Computed values

monoclinic AuNa4HCl2 (#10)
functional: PBEsol+D3
conduction-band effective mass: 0.27 m_e

KYTe2 (P-3m1)
functional: PET-OMat-S (machine-learned potential)
K0: 27 GPa

cubic GaIr2Sc (#225), +2% biaxial (110) strain at constant perpendicular cell length
functional: SevenNet-l3i5 (machine-learned potential)
lowest Γ-point phonon frequency excluding acoustic modes (imaginary reported as negative): 92.26 cm^-1

hexagonal SrHSBr (#186)
functional: HLE16
calculated Eg: 5.75 eV

rhombohedral BN
functional: LDA
cell volume per atom: 8.6 A^3/atom
measured: BN (F-43m): volume = 5.91 Å³/atom (diffraction)

trigonal GaPbTlF6 (#143)
functional: PET-MAD-S 1.6 (machine-learned potential)
stiffness matrix element C44: 12.69 GPa
VRH Poisson's ratio: 0.220
longitudinal wave velocity of the polycrystalline aggregate: 2.145 km/s
isotropic aggregate VS: 1.285 km/s
ΘD (elastic): 169.5 K

monoclinic ordered In0.5Al0.5O (#8)
functional: r²SCAN+rVV10
formation enthalpy: -2.20 eV per atom

rhombohedral Zn2PdBa (#166), +2.4% (0001) biaxial strain
functional: optB88-vdW
calculated Eg: 0.00 eV

rhombohedral NiFe2Te3 (#167)
functional: LDA
average DOS within approximately ±0.4 eV of the Fermi level: 1.060 states/eV per atom

Zr2AlC (R-3m), on the lattice of Zr2GaC
functional: PBEsol
average DOS within approximately ±0.2 eV of the Fermi level: 0.380 states/eV per atom
average electron speed at the Fermi level: 4.538 10⁵ m/s
direction-averaged Drude plasma frequency: 3.928 eV
in-plane Drude plasma frequency: 4.503 eV
ħω_p,c: 2.394 eV
(ρλ)_avg over directions: 17.30 10⁻¹⁶ Ω m²

rhombohedral InScLa2O6 (#148), constrained to the La2AlInO6 lattice
functional: HSE06
lowest Γ-point phonon frequency excluding acoustic modes (imaginary reported as negative): -69.19 cm^-1

tetragonal PtMgCaGe2 (#119)
functional: PBEsol
cell volume per atom: 19.0 A^3/atom